Crystal, Space group, System, Method, Remark, Result, lab value
SrCaF4, R-3m, -1.5% biaxial strain in the (0001) plane, B3LYP, -, theoretical E_g (direct) 9.688 eV, -
hexagonal Ge2Bi2Te5, P-3m1, -, LDA (VWN), -, theoretical VBM–CBM gap 0.6 eV, -
TiSiN₂O, "Cc, monoclinic", -, DFT-PBEsol, -, V/N 14 Å³ per atom, -
wurtzite indium(III) antimonide, "P6₃mc, hexagonal", -, DFT-r2SCAN, -, Hill shear modulus 21.43 GPa; VRH Young's modulus 54.86 GPa; C11 74.05 GPa; C12 31.00 GPa; C13 19.83 GPa; C33 84.67 GPa, "InSb (F-43m): shear modulus = 22.1 GPa (isotropic average of measured elastic constants); InSb (zincblende, F-43m): Young's modulus = 61.9 GPa (isotropic polycrystal average)"
aluminium arsenide, -, (001) in-plane biaxial strain of +0.5%, DFT-PBE, -, density 3.575 g cm⁻³; mean nearest-neighbour (NN) spacing 2.487 angstrom; smallest first-neighbour distance of arsenic 2.487 angstrom; maximum distance from As to its first-shell neighbors 2.487 angstrom; lattice strain Δd/d_0 of the (001) planes -0.475 %, unstrained AlAs (F-43m): density = 3.79 g/cm³ (298 K)
CdZn₂PAs, "P4mm, tetragonal", in the unit cell of PbZn₂PAs, LAK, -, theoretical VBM–CBM gap 0.0 eV, -
MgZn3O4, Pmm2, +1.6% uniaxial strain along [100], PBE+U, -, theoretical VBM–CBM gap 2.1 eV, "Mg0.25Zn0.75O (alloy, wurtzite, P63mc): band gap = 3.8 eV (film, 300 K, optical absorption)"
CsCl-type CoFe, -, uniaxial strain ∥ [001]: +0.8%, MEAM (force field), -, total energy per atom referenced to zero strain 0.189 meV per atom; uniaxial stress (tension positive) 0.642 GPa, -
Fe₂CoCu, "P2/m, monoclinic", (001) in-plane biaxial strain of +1.2%, DFT-PBEsol, -, N(E) within ~0.2 eV of E_F 0.899 states/eV per atom; mean Fermi speed 2.892 10⁵ m/s; spin polarization ratio near the Fermi energy -56.46 %; largest single-site spin moment (m_max) 2.544 μ_B, -
BiSbTe3, -, sheet, DFT-PBEsol, -, effective mass of electrons 0.10 m₀, -
calcite-type magnesium carbonate, -, at 5 gigapascals, DFT-PBEsol, -, theoretical E_g (direct) 5.569 eV, -
B2 MnPd, "Pm3̄m, cubic", -, DFT-r2SCAN, not the ground state, net magnetization 2.3 Bohr magnetons per atom, -